| Formula | Symmetry | System | Method | Magnetic moment [μB/atom] | expt. |
|---|---|---|---|---|---|
| cubic Co₂FeSi | Fm-3m | - | PBE | 1.36 | saturation moment per atom 1.492 μB (L2_1 Heusler, 5 K, SQUID magnetometry) |
| monoclinic CrMnB₈ | C2/m | +1.5% biaxial strain in the (001) plane, other dimensions held | PBEsol | 0.05 | - |
| tetragonal BaCrO₂ | P4/mmm | -1% biaxial strain in the (001) plane | PBE+U | 0.00 | - |
| AgCuMn2As2 | Pm | +0.75% uniaxial strain along [100] | LDA | 0.00 | - |